Simulation summary

Crystal, Symmetry, Case, Functional, Remark, Calculated lowest direct bandgap [eV], expt.
trigonal Be2BiI, #156, "(11-20) facet, 4.1 Å slab", HSE06+D3(BJ), "doubtful: the cells may differ in a second way, such as a distortion that only some of them made, so their differences needn't come from the stated change", 2.995, -
AuAlTe2, P3m1, "(11-20) surface, 6.6 Å film", DFT-PBEsol, -, 0.473, -
rhombohedral Pb4SnTe5, #166, -, DFT-HSE06, -, 0.984, "Pb0.8Sn0.2Te (alloy, Fm-3m): band gap = 0.21 eV (300 K, p-type, electrolyte contact, near-surface region, capacitance-voltage extrapolation)"
monoclinic CdO2Zn, #8, "(0 1 0) facet, 8.5 Å slab", DFT-HSE06, -, 2.146, -
monoclinic HZO, #11, "(0 1 0) facet, 3.6 Å slab", DFT-HSE06, -, 5.188, -
rhombohedral AlInO4Zn, #160, -, DFT-PBE, -, 1.769, -
hexagonal BrCa2Cl3, #187, "(11-20) facet, 9.4 Å slab", DFT-PBEsol, -, 4.150, -
ScGa2Al3N6, C2/m, "(010) surface, 8.9 Å film", PBE0, -, 2.014, -
Al4GeO8, C2/m, "(001) surface, 22.7 Å film", HSE06@PBE, -, 3.992, -
trigonal GaN3Sc2, #164, "(10-10) facet, 8.2 Å slab", DFT-PBE, -, 0.965, -
hexagonal SSeSn, #186, -, HSE06@PBE, -, 1.764, -
monoclinic AlAs5GaIn3, #8, "(0 1 0) facet, 4.2 Å slab", DFT-PBE, -, 1.641, -
rhombohedral GaInSeTe, #160, "atomically thin sheet, number of layers: 2", GLLB-SC, -, 0.744, -
wurtzite cadmium telluride, #186, "(10-10) facet, 8.1 Å slab", PBEsol+D3(BJ), -, 1.324, "CdTe (P63mc): band gap = 1.47 eV (film, UV-Vis absorption)"
GeSnSSe, R3m, "(11-20) surface, 8.0 Å film", HSE06@PBE, -, 1.302, -
4H-germanium, -, "(0001) facet, 13.4 Å layer with hydrogen surface passivation", DFT (LDA), -, 0.418, -
chalcopyrite CuAlSe2, I-42d, "(110) surface, 5.9 Å film", DFT (LDA), -, 0.830, bulk CuAlSe2 (I-42d): band gap = 2.5 eV (optical absorption and thermoreflectance)
GeS, R3m, -, DFT-HSE06, -, 0.428, "GeS (Pnma): smallest direct gap = 1.59 eV (single crystal, 295 K, photoreflectance)"
rhombohedral Hg2SeTe, #160, "(11-20) facet, 6.9 Å slab", HSE03, -, 1.170, -
wurtzite aluminum nitride, #186, "(10-10) facet, 16.2 Å slab", HSE06@PBE, -, 4.159, "bulk AlN (2H, P63mc): band gap = 6.2 eV (direct)"
monoclinic MoS2Te2W, #8, "atomically thin sheet, number of layers: 2", DFT (LDA), -, 1.204, -
t-hafnium oxide, -, "(1 0 0) facet, 7.1 Å slab", HSE06@PBE, -, 5.492, bulk HfO2 (phase not stated): smallest direct gap = 5.9 eV
monoclinic S3SeSn2, #12, "atomically thin sheet, number of layers: 2", r2SCAN+D3(BJ), -, 1.492, -
monoclinic cadmium metavanadate, #12, -, DFT-HSE06, -, 4.111, -
tetragonal Ba2HfO4, #139, -, DFT (LDA), -, 3.511, -
monoclinic AlInO3, #12, "(0 0 1) facet, 11.7 Å slab", PBE+D3(BJ), -, 0.906, -
trigonal SSe2TeZn4, #156, "(11-20) facet, 10.0 Å slab", HSE06@PBE, -, 2.541, -
zirconia, -, "slab cut parallel to the (100) plane, about 7 Å thick, with selenium in place of the outermost oxygen", HSE06@PBE, "doubtful: the step to a band edge, which was taken from another method's bands, may not hold here", 1.225, -
HgZnSSe, P3m1, "(11-20) surface, 10.1 Å film", DFT-PBEsol, -, 1.048, -
SnGeSi4, Cm, "(010) surface, 4.0 Å film, hydrogen-capped", DFT-HSE06, -, 2.824, -
hexagonal lanthanum oxide, #164, "(0001) facet, 18.1 Å slab", HSE06@PBE, -, 5.804, "La2O3 (C-form, Ia-3): optical gap = 5.6 eV (film, onset of strong absorption, UV absorption edge)"
InGa2N3, Cmc21, -, DFT-PBEsol, -, 1.005, -